Computed values

## Y2Cu2Te3S (space group Cm)
DFT (PBEsol) results
bulk elastic modulus: 63 GPa

## TiGe (space group #71)
DFT (PBEsol) results
crystal density: 6.170 g/cm^3
average nearest-neighbour interatomic distance: 2.628 Å
unit-cell parameter a: 2.881 Å
unit-cell edge length b: 8.091 Å
unit-cell parameter c: 11.13 Å
avg. NN distance at the Ti site (4 neighbors): 2.658 Å
measured: TiGe (orthorhombic, Pmm2): density = 5.86 g/cm³

## TiPtHg (space group #129)
hybrid DFT (HSE06) results
formation energy from the elements: -0.6 eV/atom

## Ba$_{2}$Sc$_{2}$O$_{5}$ (space group #123)
rigid-ion Morse (force field) results
remark: without LO-TO splitting
top zone-centre optical mode: 843 cm-1

## GeSSe (space group #164)
r2SCAN+rVV10 results
formation energy from the elements: -0.2 eV/atom

## CaCo$_{2}$SiSb (space group #107), (001) biaxial strain, ε = +2.4%
DFT (r2SCAN) results
lattice strain Δd/d$_{0}$ of the (001) planes: -2.437 %

## Be$_{3}$ZnSe$_{4}$ (space group #215)
DFT (PBEsol) results
static k value: 8

## Pb$_{5}$SnTe$_{6}$ (space group #12)
GFN1-xTB (tight binding) results
mean atomic volume: 29 Å³ per atom

## Sc$_{3}$Ni$_{2}$Hg (space group #123), keeping the Sc$_{3}$Ni$_{2}$Zn lattice
rMS-RPBEl results
N(E) within ~0.2 eV of E$_{F}$: 0.698 states/eV per atom

## BaSrAgBi (space group #216), at 4 GPa
rSCAN results
mean atomic volume: 32 Å³ per atom

## Li$_{8}$SF$_{6}$ (space group #148)
DFT (PBEsol) results
bulk elastic modulus: 46 GPa

## Mg3PtZn2 (space group P4/mmm)
hybrid DFT (HSE06) results
N(E) within ~0.2 eV of E$_{F}$: 0.221 states/eV per atom

## YSc$_{2}$In$_{3}$Se$_{6}$ (space group #12)
DFT (r2SCAN) results
remark: without LO-TO splitting
top zone-centre optical mode: 249 cm-1

## rhombohedral Ir$_{3}$Te$_{8}$
hybrid DFT (HSE06) results
calculated bandgap energy: 0.0 eV

## MnPd2Cu (space group Fm-3m)
DFT (r2SCAN) results
total magnetic moment per atom: 1.2 Bohr magnetons per atom

## Fe$_{4}$Pt$_{5}$ (space group #139)
hybrid DFT (HSE06) results
total magnetic moment per atom: 1.8 Bohr magnetons per atom

## InGa$_{2}$TeSe$_{2}$ (space group #156), (0001) biaxial strain, ε = +1.2%
r2SCAN+D3(BJ) results
lattice strain Δd/d$_{0}$ of the (0001) planes: -0.869 %

## half-Heusler TiPtSn
PET-OMAD-S (machine-learned potential) results
longitudinal acoustic velocity (polycrystalline average): 4.579 km s⁻¹
transverse sound velocity v$_{t}$ of the polycrystalline aggregate: 2.308 km s⁻¹
θ$_{D}$^el: 286.8 K

## AsSeBr (space group P63mc)
HSE06+D3(BJ) results
calculated bandgap energy: 1.5 eV

## Sb2SSe2 (space group C2/m)
rVV10 results
calculated bandgap energy: 0.4 eV
measured: Sb2SSe2 (alloy, Pnma): band gap = 1.25 eV (nanostructure, optical absorption)

## Mg$_{3}$AlB$_{8}$ (space group #191)
DFT (PBEsol) results
remark: without LO-TO splitting
top zone-centre optical mode: 871 cm-1

## ZnBe$_{4}$Se$_{2}$Te$_{3}$ (space group #119)
r2SCAN+rVV10+SOC results
formation energy from the elements: -0.6 eV/atom

## cubic pyrochlore calcium pyrotantalate, at 7.5 GPa
DFT (PBEsol) results
mean atomic volume: 12 Å³ per atom
measured: Ca2Ta2O7 (Fd-3m) at ambient pressure: volume = 12.67 Å³/atom (diffraction)

## Hf$_{3}$TaCN$_{3}$ (space group #123)
MACE-MPA-0 (machine-learned potential) results
bulk elastic modulus: 309 GPa